Calculated properties

[PET-OMAD-S (machine-learned potential)] O₅Ta₂ in No. 65, (001) plane strained biaxially by +1%: volume = 14.0 Å³/atom; vs expt.: unstrained O5Ta2 (Pmmm): volume = 12.73 Å³/atom (diffraction)
[rigid-ion Morse (force field)] Ca₂O₄Sn in No. 55 (remark: without LO-TO splitting): highest zone-center phonon frequency = 724 cm-1